Calculated properties

crystal & space group & theory & result & measured \\
\hline
ZnGaAlGeN$_4$ & I$\bar{4}$ & r2SCAN meta-GGA & calculated E$_g$^dir 2.80 eV & - \\
zinc antimonate (ZnSb$_2$O$_6$) & P$\bar{3}$1m & HSE06 hybrid DFT & calculated E$_g$^dir 3.60 eV; calculated band-gap energy (incl. SOC) 3.47 eV & ZnSb2O6 (P42/mnm): band gap 3.31 eV (single crystal, 295 K, UV-vis absorption edge) \\
CsAgCuNbTe$_4$ & Ama2 & HSE06 hybrid DFT & calculated E$_g$^dir 1.68 eV; calculated band-gap energy (incl. SOC) 1.63 eV & - \\
BiTa$_3$Se$_6$ & P6$_3$/mcm & HSE06 hybrid DFT & calculated E$_g$^dir 0.46 eV; mass per unit volume 8.73 g/cm3; formation energy ΔE$_{cp}$ relative to the most competing phases 51 meV atom⁻¹ & - \\
mercury(I) tungstate (Hg$_2$WO$_4$) & Pc & HSE06 hybrid DFT & calculated E$_g$^dir 3.28 eV; calculated band-gap energy (incl. SOC) 2.90 eV; mass per unit volume 9.17 g/cm3; formation energy ΔE$_{cp}$ relative to the most competing phases 32 meV atom⁻¹ & - \\
RbSr$_{10}$PbSb$_9$ & Iba2 & HSE06 hybrid DFT & calculated E$_g$^dir 0.67 eV & - \\
Ge2OsTe2 & P21/c & HSE06 hybrid DFT & calculated E$_g$^dir 0.98 eV & - \\
KIn$_4$(PF$_6$)$_4$Br & I4 & HSE06 hybrid DFT & calculated E$_g$^dir 5.01 eV & - \\
HgCdSeS & R3m & HSEsol & calculated E$_g$^dir 0.60 eV; calculated band-gap energy (incl. SOC) 0.49 eV; mass per unit volume 6.66 g/cm3; formation energy ΔE$_{cp}$ relative to the most competing phases 23 meV atom⁻¹ & - \\
HgGe$_2$Si$_2$O$_7$ & P$\bar{1}$ & HSE06 hybrid DFT & calculated E$_g$^dir 4.48 eV; calculated band-gap energy (incl. SOC) 4.30 eV; mass per unit volume 4.08 g/cm3; formation energy ΔE$_{cp}$ relative to the most competing phases 63 meV atom⁻¹ & - \\
MgP$_8$N$_{14}$ & Cmcm & HSE06 hybrid DFT & calculated E$_g$^dir 5.40 eV; mass per unit volume 3.16 g/cm3; formation energy ΔE$_{cp}$ relative to the most competing phases -30 meV atom⁻¹ & - \\
LiGaGeSi$_4$As$_2$ & R3m & HSE06 hybrid DFT & calculated E$_g$^dir 0.42 eV & - \\
cadmium(II) sulfide (CdS) & P4/nmm & HSE06 hybrid DFT & calculated E$_g$^dir 2.03 eV & CdS (P63mc): band gap 2.42 eV \\
Be$_2$Ge$_3$O$_8$ & C2/m & r2SCAN meta-GGA & calculated E$_g$^dir 3.63 eV & - \\
Rb$_2$SnTe$_3$ & P$\bar{1}$ & HSE06 hybrid DFT & calculated E$_g$^dir 2.11 eV; calculated band-gap energy (incl. SOC) 1.76 eV; mass per unit volume 4.04 g/cm3; formation energy ΔE$_{cp}$ relative to the most competing phases -12 meV atom⁻¹ & - \\
AgAlSi2As4 & I-4 & r2SCANh & calculated E$_g$^dir 1.58 eV; calculated band-gap energy (incl. SOC) 1.50 eV; mass per unit volume 4.60 g/cm3; formation energy ΔE$_{cp}$ relative to the most competing phases 47 meV atom⁻¹ & - \\